DFT results

tetragonal MnNiAl2 [P4/mmm, tetragonal] by r2SCAN => bulk modulus B 112 GPa
half-Heusler YPdSb [F-43m, cubic] by r2SCAN+rVV10 => bulk modulus B 99 GPa
orthorhombic Sr2IrO5 [Pna21, orthorhombic] by r2SCAN+rVV10 => bulk modulus B 104 GPa
tetragonal Al2SiSe [I-42d, tetragonal] by r2SCAN+rVV10 => bulk modulus B 67 GPa
cubic TaMn3 [Fm-3m, cubic] by r2SCAN => bulk modulus B 106 GPa
α-manganese telluride by r2SCAN => bulk modulus B 54 GPa; vs experimental value: bulk modulus 54 GPa
hexagonal CaZnSi [P63/mmc, hexagonal] by r2SCAN => bulk modulus B 60 GPa
triclinic Li2Fe5Si5O16 [P1, triclinic] by r2SCAN+U => bulk modulus B 59 GPa
monoclinic ordered CuGaTe0.5S1.5 [C2, monoclinic] by r2SCAN+rVV10 => bulk modulus B 79 GPa
La5AgS8 [I-4] by r2SCAN => bulk modulus B 69 GPa
tetragonal NaZn2GaSe4 [I-42m, tetragonal] by r2SCAN+rVV10 => bulk modulus B 53 GPa
hexagonal ScAlCO [P63mc, hexagonal] by r2SCAN => bulk modulus B 185 GPa
triclinic BaY2Si2O7F2 [P-1, triclinic] by r2SCAN => bulk modulus B 94 GPa
tetragonal niobium arsenide [I41md, tetragonal] by r2SCAN => bulk modulus B 172 GPa; vs experimental value: bulk modulus 179.6 GPa (tetragonal, powder, 300 K, high-pressure XRD)
CdAlBiTe [R3m] by r2SCAN+rVV10 => bulk modulus B 44 GPa
Nb2MoO6 [P2/c] by r2SCAN+U => bulk modulus B 187 GPa